Simulation summary

Crystal; Space group; Case; Theory; Computed band gap [eV]; observed
(11-20) ScGa3C3 surface; P-6m2, No. 187; 8.6 Å thin film; GGA-PBEsol; 0.28; -
2H-SiGe; -; -; HSE03; 0.78; Si0.5Ge0.5 (alloy, amorphous): optical gap 1.45 eV (film, hydrogenated a-Si,Ge:H, about 50 at.% Ge, glow discharge, Tauc plot)
Ga2AlAs3; P3m1; (11-20) surface, 8.1 Å film; HSE06@PBE; 1.73; -
WMoS3Te; Pm, No. 6; two-dimensional crystal, 1L; r²SCAN+D3(BJ); 1.67; -
(110) Sr2HfSiO6 surface; Fm-3m, No. 225; 8.2 Å thin film; HSE06@PBE; 2.77; -
(001) Mg3Zn2O5 surface; Immm, No. 71; 22.7 Å thin film; DFT-LDA; 1.23; -
anatase HfO2; I41/amd, No. 141; -; HSE06@PBE; 6.25; HfO2 (monoclinic, P21/c): band gap 5.8 eV
In3W; Fm-3m, No. 225; -; GGA-PBEsol; 0.00; -
ScAgP2S6; P-31c, No. 163; -; PBE+D3(BJ); 1.82; -
HfSiSn2O8; Immm, No. 71; -; GGA-PBE; 1.88; -
ScSbSe2S; -; two-dimensional crystal; HSE; 1.71; -
K2PtF6; P-3m1; (10-10) surface, 15.3 Å film; HSE06@PBE; 4.59; -
Ba2Pb2ZrNb3O12; I4mm, No. 107; -; GGA-PBE; 0.00; -
Ge3Sn3N8; R-3m; -; PBE+D3(BJ); 0.64; -
Sc2AlGaO6; R3, No. 146; -; GGA-PBE; 4.31; -
beta-Y2Si2O7; C2/m; (110) surface, 10.8 Å film; HSE06@PBE; 5.86; -
InGaTe2; P63mc; sheet, 3 layers; HSE06@PBE; 1.14; -
InGa5Te6; Cm, No. 8; two-dimensional crystal, 1L; HSE; 2.03; -
MgZn3O4; P3m1; -; GGA-PBEsol; 1.14; Mg0.25Zn0.75O (alloy, wurtzite, P63mc): band gap 3.8 eV (film, 300 K, optical absorption)
cubic SrSnO3; -; -; HSE06@PBE; 2.78; SrSnO3 (Pnma): band gap 4.16 eV
(100) LiAgF2 surface; Pmn21, No. 31; 6.3 Å thin film; GGA-PBE; 1.80; -
(100) PtBi2 surface; I4/mmm, No. 139; 5.1 Å thin film; GGA-PBE; 0.00; bulk PtBi2 (Pa-3): band gap 0 eV (a metal, no gap)
(100) AgCoAl surface; I4mm, No. 107; 7.2 Å thin film; GGA-PBEsol; 0.00; -
PtNiS2; R3m, No. 160; -; GGA-PBE; 0.00; -